DFT results

compound & symmetry & case & expt. & method & remark & calculated energy band gap [eV] \\
\hline
ordered Hg$_{0.5}$Zn$_{0.5}$Te & P3m1 & - & - & WC & - & 0.00 \\
hcp Zn & P63/mmc & - & band gap = 0 eV (a metal, no gap) & PW91 & - & 0.00 \\
RbLaO$_2$ & R-3m & - & - & HSE06@PBE & - & 4.93 \\
B3 AlP & - & - & band gap = 2.52 eV (0 K, indirect) & DFT-HSE06 & - & 2.36 \\
SbIn & Pm-3m & keeping the RhIn lattice & unstrained SbIn (sphalerite, F-43m): band gap = 0.17 eV (300 K, direct) & LAK & - & 0.00 \\
TaWGe & P3m1 & - & - & DFT-PBEsol & - & 0.00 \\
OsC$_2$ & Pmmn & - & - & DFT-PBEsol & - & 0.00 \\
WB & P-6m2 & - & WB (Cmcm): band gap = 0 eV (a metal, no gap) & DFT-PBE & - & 0.00 \\
TlBiS$_2$ & R-3m & - & band gap = 0.4 eV & DFT-HSE06 & - & 0.67 \\
FeSi-type RuSi & P213 & - & band gap = 0.31 eV (activated resistivity) & DFT-HSE06 & doubtful: the step to a band edge, which was taken from another method's bands, may not hold here & 0.66 \\
ordered CdSe$_{0.25}$S$_{0.75}$ & P-43m & - & - & DFT-PBE & - & 0.83 \\
Be2C & Fm-3m & - & - & GW (G0W0@PBE) & - & 1.97 \\